Computed values

With r2SCAN meta-GGA, we obtain for NiSn [P6₃/mmc, #194] a cell volume per atom of 17.0 A^3/atom. Experimentally, it has a volume of 18.18 Å³/atom (diffraction).